Co₄Al₃Si (P4/mmm, tetragonal)
functional: r²SCAN
maximum atomic magnetic moment μ_max: 0.73 Bohr magnetons
μ_0M_s: 0.21 T
magnitude of the spin polarization at the Fermi level: 54 %
ferromagnetic stabilization energy relative to the lowest competing magnetic order: 7 meV per magnetic atom

TaCoAl (Imma, orthorhombic)
functional: r²SCAN
remark: the magnetic order is undecided
maximum atomic magnetic moment μ_max: 1.32 Bohr magnetons
μ_0M_s: 0.39 T
magnitude of the spin polarization at the Fermi level: 20 %
ferromagnetic stabilization energy relative to the lowest competing magnetic order: 4 meV per magnetic atom

CrB-type ZrCo
functional: r2SCAN+rVV10
maximum atomic magnetic moment μ_max: 0.95 Bohr magnetons
μ_0M_s: 0.00 T
magnitude of the spin polarization at the Fermi level: 0.00 %
ferromagnetic stabilization energy relative to the lowest competing magnetic order: -45 meV per magnetic atom

Co5ZnGeSi (Pmmn)
functional: r²SCAN
maximum atomic magnetic moment μ_max: 2.01 Bohr magnetons
μ_0M_s: 0.77 T
magnitude of the spin polarization at the Fermi level: 17 %
ferromagnetic stabilization energy relative to the lowest competing magnetic order: 10 meV per magnetic atom

Ba₇LaIn₄Ta₄O₂₄ (P-42m, tetragonal)
functional: r²SCAN
maximum atomic magnetic moment μ_max: 0.18 Bohr magnetons
μ_0M_s: 0.00 T
magnitude of the spin polarization at the Fermi level: 0.00 %

NiCr2O7 (C2/c)
functional: r2SCAN+U
maximum atomic magnetic moment μ_max: 1.68 Bohr magnetons
μ_0M_s: 0.00 T
ferromagnetic stabilization energy relative to the lowest competing magnetic order: -6 meV per magnetic atom

CsHf₃Ru₃Ir₈Sb₂ (P4/mmm, tetragonal)
functional: r²SCAN
remark: the magnetic order is undecided
maximum atomic magnetic moment μ_max: 0.27 Bohr magnetons
μ_0M_s: 0.00 T
magnitude of the spin polarization at the Fermi level: 0.00 %
ferromagnetic stabilization energy relative to the lowest competing magnetic order: -2 meV per magnetic atom

Co₃Ru (P-6m2, hexagonal)
functional: r²SCAN
maximum atomic magnetic moment μ_max: 1.94 Bohr magnetons
μ_0M_s: 0.00 T
magnitude of the spin polarization at the Fermi level: 0.00 %
ferromagnetic stabilization energy relative to the lowest competing magnetic order: -24 meV per magnetic atom

wurtzite MnTe
functional: HSE
maximum atomic magnetic moment μ_max: 4.51 Bohr magnetons
μ_0M_s: 0.00 T
ferromagnetic stabilization energy relative to the lowest competing magnetic order: -50 meV per magnetic atom
lab value: MnTe (P63/mmc): ordered moment 4.35 μB (single crystal, for Mn, single-crystal neutron diffraction at 90 K)

K₂V(PO₄)₂ (P-3, trigonal)
functional: r2SCAN+U
remark: the magnetic order is undecided
maximum atomic magnetic moment μ_max: 0.83 Bohr magnetons
μ_0M_s: 0.06 T
ferromagnetic stabilization energy relative to the lowest competing magnetic order: 0.0 meV per magnetic atom

ZrCoNi₄ (F-43m, cubic)
functional: r²SCAN
maximum atomic magnetic moment μ_max: 1.85 Bohr magnetons
μ_0M_s: 0.41 T
magnitude of the spin polarization at the Fermi level: 55 %
ferromagnetic stabilization energy relative to the lowest competing magnetic order: 49 meV per magnetic atom

Ba₄Cu₃O₆(O₂) (Cmcm, orthorhombic)
functional: r²SCAN
maximum atomic magnetic moment μ_max: 0.47 Bohr magnetons
μ_0M_s: 0.00 T
ferromagnetic stabilization energy relative to the lowest competing magnetic order: -77 meV per magnetic atom

LiB₂₈N₂₈ (P-1, triclinic)
functional: r2SCAN+D4
remark: the magnetic order is undecided
maximum atomic magnetic moment μ_max: 0.08 Bohr magnetons
μ_0M_s: 0.02 T

Ti₂Ru₃O₁₀ (Cmmm, orthorhombic)
functional: r²SCAN
maximum atomic magnetic moment μ_max: 0.90 Bohr magnetons
μ_0M_s: 0.00 T
magnitude of the spin polarization at the Fermi level: 1 %

Ba₅B₃N₆ (Im-3m, cubic)
functional: r2SCAN+rVV10
maximum atomic magnetic moment μ_max: 0.04 Bohr magnetons
μ_0M_s: 0.03 T
magnitude of the spin polarization at the Fermi level: 37 %

YPaAs2 (P63/mmc)
functional: r²SCAN
maximum atomic magnetic moment μ_max: 0.68 Bohr magnetons
μ_0M_s: 0.00 T
magnitude of the spin polarization at the Fermi level: 0.00 %
ferromagnetic stabilization energy relative to the lowest competing magnetic order: -11 meV per magnetic atom